DFT results

Q: What does SevenNet-0 (machine-learned potential) give for MgHgSeTe (R3m) (remark: without LO-TO splitting)?
A: The highest-frequency Γ mode without LO–TO splitting is 251 cm^-1.

Task: estimate the HSE06@PBE result for a (100)-oriented surface of yttrium orthotantalate (YTaO4) (P21, monoclinic) (15.5 Å thick layer).
Answer: conduction band minimum below the vacuum level 3.10 eV

When CoCl2 (R-3m) is measured, the band gap is 3.9 eV (film, 1 layer, scanning tunnelling spectroscopy at low temperature).
Q: What does DFT (LDA) give for a 2D form of cobaltous chloride (CoCl2) (P-3m1, trigonal) (number of layers: 1)?
A: The calculated bandgap energy is 0.00 eV.

Task: estimate the rev-vdW-DF2 result for Mo1 N2 Ta1 (P-3m1, trigonal).
Answer: density of states N(E) averaged over approximately EF ± 0.2 eV 0.390 states/eV per atom and ⟨vF⟩ 6.201 10⁵ m/s

Task: estimate the DFT (PBE) result for Ge2 O6 Ti1 (C2, monoclinic).
Answer: calculated bandgap energy 3.90 eV

Task: estimate the DFT (PBE) result for the (0001) Au2 Cu1 surface (P-3m1, trigonal) (6.6 Å thick layer) (remark: doubtful: it includes the strain energy of another functional's geometry).
Answer: specific surface energy 0.51 J m-2

Task: estimate the DFT (PBEsol) result for the (001) Mo1 Pt2 surface (Immm, orthorhombic) (16.5 Å thick layer).
Answer: specific surface energy 2.70 J m-2

Task: estimate the r²SCAN+D3(BJ) result for a (11-20)-oriented surface of caesium hexafluoroantimonate (CsSbF6) (R-3, rhombohedral) (7.6 Å thick layer) (remark: doubtful: it includes the strain energy of another functional's geometry).
Answer: specific surface energy 0.17 J m-2